## Fe4As3PSe4 in P-1, triclinic, ordered P-1 structure with 50% unlike-atom pairs
HSE06 results
volume: 15 Å³ per atom

## Te3Se4 in C2/m, monoclinic
HSE06+D3(BJ) results
remark: doubtful
calculated minimum vertical band gap: 0.590 eV

## Ca2B2SiO7 in P-42_1m, tetragonal, uniaxial strain ε = -2% along [100]
r2SCAN results
remark: doubtful
harmonic average of the effective mass of holes over crystal directions: 3.436 m_e

## AuPdHf in I4mm, tetragonal
BEEF-vdW results
volume: 18 Å³ per atom

## MgTi2C in R-3m
SCAN results
remark: doubtful: it includes the strain energy of another functional's geometry
formation enthalpy: -0.6 eV per atom

## L21 SnCo2Ti
LDA results
remark: doubtful
volume: 13 Å³ per atom
experiment: volume 13.96 Å³/atom (diffraction)

## Ga3BP4 in Amm2, orthorhombic
HSE06 results
formation enthalpy: -0.3 eV per atom

## Au4Pd in Immm, orthorhombic
vdW-DF-cx results
formation enthalpy: 0.0 eV per atom